Calculated properties

TiCu2Rb2S4 (space group P42/mcm) (on the r2SCAN structure) was studied in PBEsol-1/2, where its calculated energy band gap equals 2.57 eV. Experiment gives TiCu2Rb2S4 (P42/mcm) a band gap of 2.19 eV (optical absorption). YPtSb (space group F-43m) (on the r2SCAN structure) was studied in PBE0, where its calculated energy band gap equals 1.38 eV. In experiments on it, the band gap is 0.16 eV (high-temperature resistivity). Within HISS, Pb2NbO2(SeO3)2Cl (space group P21) (on the r2SCAN structure) is found to have a calculated energy band gap of 4.14 eV. Experimentally, Pb2NbO2(SeO3)2Cl (monoclinic) has a band gap of 3.67 eV. Within DD-RSH-CAM with spin-orbit coupling, cesium tellurium iodide (space group Fm-3m) (on the r2SCAN+rVV10 structure) is found to have a calculated energy band gap of 2.11 eV. Experiment gives it an optical gap of 1.59 eV (UV-vis reflectance). palladium iodate (space group Pbca) was studied in revPBE (remark: it relaxed far from the starting structure), where its calculated energy band gap equals 1.28 eV. Cs3Bi2Br9 (space group P-3m1) was studied in r2SCAN0, where its calculated energy band gap equals 4.14 eV. Experimentally, it has an optical gap of 2.58 eV (layered vacancy-ordered triple perovskite, powder, 300 K, diffuse reflectance). Within PBEsol with its own U and V, skutterudite CoAs3 (space group Im-3) (on the r2SCAN structure) is found to have a calculated energy band gap of 0.00 eV. Experiment gives it a band gap of 0.18 eV (skutterudite, polycrystal, hot-pressed, resistivity). SrHfO3 (space group Pnma) (on the r2SCAN structure) was studied in G₀W₀@r2SCAN, where its calculated energy band gap equals 6.63 eV. Measurements on SrHfO3 (Pnma) find a band gap of 6.1 eV (film, spectroscopic ellipsometry). Within HSE06 hybrid DFT, IrSb3 (space group Im-3) (on the r2SCAN structure) is found to have a calculated energy band gap of 0.69 eV. Within LAK, YCd4O10B3 (space group Cm) is found to have a calculated energy band gap of 2.69 eV. orthorhombic SiSe2 (space group Ibam) (on the r2SCAN+rVV10 structure) was studied in HLE17, where its calculated energy band gap equals 2.17 eV. Measurements on SiSe2 (phase not stated) find a band gap of 2.4 eV. lanthanum phosphate (space group P21/c) (on the r2SCAN structure) was studied in CAM-B3LYP, where its calculated energy band gap equals 10.88 eV. As measured, it has a band gap of 8.7 eV.